Calculated properties

1. rhombohedral potassium niobate: DSH theoretical band gap 4.66 eV
2. TaW5 [Cmmm], -3.6% uniaxial strain along [001], other dimensions held: SevenNet-l3i5 (machine-learned potential) (remark: without LO-TO splitting) top optical phonon 208 cm-1
3. CaAl2Ga4 [I4/mmm]: r2SCAN meta-GGA density of states within about 0.2 eV of the Fermi level 0.375 states/eV per atom
4. Li2ReBr6 [R-3, #148]: PET-OMat-S (machine-learned potential) (remark: not the ground state; doubtful: it includes the strain energy of another functional's geometry) energy of formation -1.00 eV/atom
5. TiPdPtGa [F-43m, #216]: HSE12s density of states within about 0.2 eV of the Fermi level 0.577 states/eV per atom, mean Fermi velocity 4.279 10⁵ m/s
6. orthorhombic ruthenium diboride: r2SCAN meta-GGA lattice constant a 2.868 Å, lattice constant b 4.643 Å, lattice constant c 4.039 Å, density 7.577 g/cm³, mean distance to the nearest neighbour 1.931 Å, shortest distance from B to its first shell of neighbours 1.819 Å; vs measured: a = 2.865, b = 4.645, c = 4.045 Å (diffraction, on the paper's own axes), density 7.567 g/cm³ (X-ray)
7. Sn3Ge2S10 [P-3m1]: r²SCAN+rVV10 lowest optical phonon at the zone centre (negative if imaginary) 15.79 cm⁻¹
8. Au2AgZn [P4/mmm, #123]: PET-OMat-S (machine-learned potential) shear modulus (Hill average) 22.80 GPa, Young's modulus (Hill average) 64.02 GPa, elastic constant C11 130.2 GPa, elastic constant C12 101.2 GPa, elastic constant C13 103.3 GPa, elastic constant C33 121.7 GPa